When o-silicon diphosphide (Pnma) is calculated with r²SCAN+rVV10, the volume is 20.6 A^3/atom. Experiment gives SiP2 (Pa-3) a volume of 15.36 Å³/atom (diffraction). We ran DFT-PBEsol on tetragonal strontium tungstate and found that its volume is 14.5 A^3/atom. When SrPbSi (strontium lead silicide) (Pnma) is calculated with DFT-r2SCAN, the volume is 28.8 A^3/atom. When BaAg2Ga3 (P6/mmm) is calculated with DFT-HSE06, the volume is 21.8 A^3/atom. When Zr4NO (I41md) is calculated with DFT-PBEsol, the volume is 15.6 A^3/atom. When Ti2N2O (Cmc21) is calculated with DFT (LDA), the volume is 15.8 A^3/atom. We ran DFT-r2SCAN on Ba2Sr2Ga12Al3In (I4mm) and found that its volume is 22.4 A^3/atom. When Ca3Ga2Ge4 (calcium gallium germanide) (C2/m) is calculated with PET-MAD-S 1.6 (machine-learned potential), the volume is 22.2 A^3/atom.